First-principles data

With r2SCAN meta-GGA, we obtain for Zn_Pt in PtAgCuIn (Pmmm, #47) (Zn doping level: 12.5%) a density of states N(E) averaged over approximately EF ± 0.4 eV of 0.327 states/eV per atom.

Calculations on WC-type zirconium monotelluride with DFT-LDA yield a C33 of 215.5 GPa and a C44 of 117.3 GPa.

With r2SCAN meta-GGA, we obtain for Y_Ca in anhydrite (calcium sulfate) (Cmcm, #63) (Y doping level: 25%) a net μ_spin per cell of 0.976 μ_B and a maximum atom-resolved spin moment of 0.665 μ_B.

With DFT-LDA, we obtain for a neutral Ga vacancy (next to 3 P and 1 Sb) in Ga4P2AsSb (R3m) (32-atom cell, from the pure elements) (remark: doubtful: it includes the strain energy of another functional's geometry) a ΔEf of 3.18 eV.

With DFT (PBEsol), we obtain for a neutral Ni-on-Si antisite (site 1 of 2) in CoNiSi2 (Pmn21) (under -1.5% of biaxial strain in the (100) plane (on the ordered crystal's own axes), 32-atom cell) an avg. 1NN radial relaxation around the defect (+ outward, − inward) of 0.033 Å and a maximum atomic displacement in the host lattice of 0.144 Å.

With RPBE, we obtain for the (0001) surface of InAl3 (P63/mmc) (10.3 Å film) a computed Eg of 0.00 eV.

With DFT-LDA, we obtain for Pb2TeSe (P4/mmm) (remark: doubtful: it includes the strain energy of another functional's geometry) a mixing enthalpy with respect to Fm-3m PbSe and Fm-3m PbTe of 33.33 meV atom⁻¹.

Calculations on a free-standing 2D crystal of Fe2PCl (P4mm, #99) (1 layer thick) with rev-vdW-DF2 yield a net magnetic moment μ of 1.13 μ_B/atom.

Calculations on a (010) slab of TiPdSi2 (Pmc21, #26) (4.8-Å-thick slab) with AM05 yield an ionisation energy of 4.55 eV.

With r2SCAN meta-GGA, we obtain for neutral V_As (next to 3 Al and 1 In) in In2Al4P3As3 (Cm, #8) (36-atom host supercell) an avg. 1NN radial relaxation around the defect (+ outward, − inward) of -0.189 Å and a maximum atomic displacement in the host lattice of 0.701 Å.

Calculations on neutral Mn_i in Na2Mn2CS (P4mm, #99) (24-atom host supercell) with DFT (PBEsol) (remark: doubtful) yield a maximum atomic displacement in the host lattice of 2.054 Å.

With DFT (PBEsol), we obtain for Al_Si (site 5 of 9) in Ge7Si9 (Pm, #6) (1 out of 18) a lattice constant a of 7.872 Å, a b lattice parameter of 3.915 Å, a lattice constant c of 11.81 Å, an average distance from the dopant site to its 4 nearest neighbors of 2.448 Å and a ΔV_atom/V_atom of 0.757 %.

With DFT (PBEsol), we obtain for a (001) slab of CoAl2 (I4/mmm, #139) (16.6-Å-thick slab) an average nearest-neighbor distance ⟨dNN⟩ of 2.474 Å, a distance between the top and bottom atomic planes of the slab of 14.97 Å and a separation of the closest pair of atoms of 2.459 Å.

With PET-OMat-S (machine-learned potential), we obtain for Al3InPAs2Sb (Amm2) a formation energy of -0.10 eV/atom.

Calculations on a free-standing 2D crystal of BiSbSe3 (R3m, #160) (layer count 2) with r2SCAN+D3(BJ) (remark: doubtful) yield an ionisation energy of 5.59 eV.

Calculations on B_Si in Ge3Si3N8 (P-6, #174) (1 out of 6) with DFT (PBE) yield a ΔE_sub of 2.73 eV.

Calculations on the (11-20) surface of Si2GeSn (P3m1) (8.1 Å film, hydrogen-capped) with DFT-LDA (remark: doubtful: it includes the strain energy of another functional's geometry) yield an excess energy per unit surface area vs. the bulk and free H2 molecules of 0.070 J m-2.

With DFT-LDA, we obtain for a neutral Br vacancy in Sr4SiIBr3 (P-43m) (36-atom cell) an avg. 1NN radial relaxation around the defect (+ outward, − inward) of 0.563 Å and a maximum atomic displacement in the host lattice of 1.190 Å.

Calculations on CdTeMoO6 (P-421m) with DFT-LDA yield a computed Eg of 2.77 eV. When it is measured, the band gap is 3.59 eV (tetragonal).

Calculations on rock-salt HfN (Fm-3m) with PET-OMAD-S (machine-learned potential) yield a volume per atom of 11.4 Å^3/atom. Measurements on HfN (Fm-3m) find a volume of 11.53 Å³/atom (diffraction).

With r2SCAN+D3(BJ), we obtain for SrAuSi3 (I4mm, #107) a density of states N(E) averaged over approximately EF ± 0.4 eV of 0.250 states/eV per atom.

Calculations on Sn3CSi12 (P3m1) with PET-OMat-S (machine-learned potential) yield a Hill shear modulus of 44.43 GPa, a Young's modulus (Voigt–Reuss–Hill average) of 112.1 GPa, a C11 of 138.3 GPa, a C12 of 57.02 GPa, a C13 of 36.71 GPa and a C33 of 167.6 GPa.

Calculations on a (001) slab of CrB-type zirconium monosilicide (17.0-Å-thick slab) with DFT (PBE) yield a density of states N(E) averaged over approximately EF ± 0.2 eV of 0.376 states/eV per atom.

Calculations on a thin (110)-oriented layer of mercury telluride (thickness ~7 Å, Se replacing the outermost Te atoms) with DFT-LDA yield a computed Eg of 0.73 eV.